compound	symmetry	observed	functional	bulk modulus [GPa]
Te5S	C2	-	r2SCAN+rVV10	22
MgMnV(BO3)2	Pnn2	-	r2SCAN meta-GGA	141
ScHfAl	P6₃/mmc, No. 194	-	r2SCAN meta-GGA	93
CaMgN	C2/m, No. 12	-	r2SCAN meta-GGA	39
Tb₄Fe₂O₉	P2₁/c, No. 14	-	r2SCAN meta-GGA	126
Cd₃Ga₂Si₂As₂P₂S₄	Pc, No. 7	-	r2SCAN meta-GGA	49
Mn₂V₃F₁₀	C2/m, No. 12	-	r2SCAN+U	46
2H-barium manganese trioxide	P6₃/mmc, No. 194	-	r2SCAN+U	93
In₄Ga₄GeSiTe₈	P4̄, No. 81	-	r2SCAN+rVV10	36
Hf₂Zr₂CuAu	P4/mmm, No. 123	-	r2SCAN meta-GGA	128
Ba2PdCu	P63/mmc	-	r2SCAN+rVV10	19
FeSbO₃	Cm, No. 8	-	r2SCAN+U	77
CuPdO₃	C2/m, No. 12	-	r2SCAN+U	189
Cu₅CdSn₂Te₄Se₄	P4̄2m, No. 111	-	r2SCAN meta-GGA	57
SiBC₂	P4̄m2, No. 115	-	r2SCAN meta-GGA	248
GaAlO3	I-4m2	-	r2SCAN meta-GGA	211
GaAs₅	Pbam, No. 55	-	r2SCAN+rVV10	33
scandium oxide bromide	Pmmn, No. 59	-	r2SCAN+rVV10	39
CaAl₂Si₂	P3̄m1, No. 164	-	r2SCAN meta-GGA	67
Li₂Cu₉NiGa₄S₁₆	I4̄2m, No. 121	-	r2SCAN meta-GGA	76
Cd3SeS2	Fdd2	-	r2SCAN+rVV10	60
AlGe8As	R3m	-	r2SCAN+rVV10	74
Se₅S	P2/c, No. 13	-	r2SCAN+rVV10	17
NiWO4	P-1	NiWO4 (monoclinic wolframite, P2/c): bulk modulus = 137 GPa (powder, high-pressure synchrotron XRD)	r2SCAN+U	138